Simulation summary

Compound	Space group	System	experiment	Theory	Mean atomic volume [A^3/atom]
SbNS$_{2}$Cl$_{6}$	#71	at p = 2 GPa	SbNS2Cl6 (Immm) at ambient pressure: volume = 26.22 Å³/atom (diffraction)	HSE06+D3	23.8